{"formula": "HGaO2", "sg": "Pnnm", "case": "on the lattice of HAlO2", "xc": "HSE06 hybrid DFT", "computed minimum direct band gap [eV]": 6.679, "experiment": "HGaO2 (α, orthorhombic, Pnma): optical gap 5.27 eV (direct allowed, sol-gel film on quartz annealed at 300 C, UV-VIS absorption)"}
{"formula": "Hf2Ga", "sg": "I4/mcm, no. 140", "xc": "rSCAN", "density of electronic states g(E) within roughly 0.2 eV on either side of the Fermi level [states/eV per atom]": 0.826}
{"formula": "Hf2Pd", "sg": "I4/mmm, no. 139", "xc": "DFT (PBEsol)", "ab-plane electron-phonon resistivity at room temperature [μΩ cm]": 14.93, "c-axis ρe-ph at room temperature [μΩ cm]": 16.84, "electron-phonon coupling constant λ": 0.324, "average distance an electron travels between collisions at room temperature [nm]": 8.931}
{"formula": "K8SeS3", "sg": "Pm-3m, no. 221", "xc": "PET-OMAD-S (machine-learned potential)", "arithmetic mean of the Voigt and Reuss shear moduli [GPa]": 10.05, "VRH-averaged elastic modulus E [GPa]": 25.65, "highest Γ-point phonon frequency of the simulation cell [cm-1]": 174.7, "energy relative to the composition-weighted average of K2S and K2Se in their Fm-3m forms [meV atom⁻¹]": 1.928, "ν (Hill average)": 0.276, "polycrystalline P-wave velocity [km s⁻¹]": 4.033}
{"formula": "B2 CaPd", "xc": "DFT (PBEsol)", "remark": "doubtful", "Fermi velocity averaged over the Fermi surface [10⁵ m/s]": 4.508}
{"formula": "rocksalt MgS", "case": "at 5 GPa", "xc": "GW (G0W0 from PBE)", "computed minimum direct band gap [eV]": 5.759}
{"formula": "Sc2AlN3", "sg": "I4/mmm, no. 139", "case": "+3% uniaxial strain along [001]", "xc": "PBEsol on HSE06 bands with spin–orbit coupling", "directionally averaged electron mobility at room temperature [cm² V⁻¹ s⁻¹]": 466.0, "μn (∥ stress, 300 K) [cm² V⁻¹ s⁻¹]": 55.88, "average μe perpendicular to the stress direction at room temperature [cm² V⁻¹ s⁻¹]": 671.0, "μp at room temperature (isotropic average) [cm² V⁻¹ s⁻¹]": 275.2, "μh along the stress axis at room temperature [cm² V⁻¹ s⁻¹]": 134.2, "mean hole mobility transverse to the applied stress at room temperature [cm² V⁻¹ s⁻¹]": 345.8}
{"formula": "cubic BAs", "sg": "F-43m", "xc": "DFT (PBEsol)", "a [Å]": 4.774, "ρ_calc [g/cm³]": 5.232, "average distance from each atom to its closest neighbor [Å]": 2.067, "smallest first-neighbour distance of arsenic [Å]": 2.067, "longest As bond length in the first coordination shell [Å]": 2.067, "experiment": "a = 4.777 Å, density 5.22 g/cm³"}
{"formula": "TiS", "sg": "P-6m2, no. 187", "xc": "DFT (PBEsol)", "volume per atom [Å³/atom]": 14, "experiment": "TiS (R-3m): volume 14.86 Å³/atom (diffraction)"}
{"formula": "hcp Sr", "sg": "P63/mmc", "xc": "DFT (PBEsol)", "bulk resistivity × MFP, basal plane [10⁻¹⁶ Ω m²]": 44.48, "ρ0λ along c [10⁻¹⁶ Ω m²]": 20.81}
{"formula": "HfRu3", "sg": "Pm-3m, no. 221", "xc": "DFT (PBEsol)", "bulk modulus B [GPa]": 258}
{"formula": "zinc-blende CdSe", "sg": "F-43m", "xc": "HSE06 hybrid DFT", "computed band-gap energy [eV]": 1.2, "experiment": "band gap 1.7 eV (sphalerite, 300 K, direct)"}
{"formula": "FeSi-type OsSi", "sg": "P213", "xc": "r2SCAN+rVV10", "volume per atom [Å³/atom]": 13, "experiment": "volume 13.22 Å³/atom (diffraction)"}
{"formula": "Cd2STe", "sg": "P-4m2, no. 115", "case": "+1.5% biaxial strain in the (001) plane, other dimensions held", "xc": "PBE+D3(BJ)", "energy relative to the unstrained structure [meV atom⁻¹]": 3.427, "mean in-plane normal stress in the tension-positive convention [GPa]": 1.448}
{"formula": "KMgP", "sg": "P4/nmm, no. 129", "xc": "PET-OMAD-S (machine-learned potential)", "volume per atom [Å³/atom]": 25}
{"formula": "magnesite (MgCO3)", "case": "+1% biaxial strain in the (0001) plane", "xc": "PBE+D3", "volume per atom [Å³/atom]": 10, "experiment": "unstrained MgCO3 (R-3c): volume 9.31 Å³/atom (diffraction)"}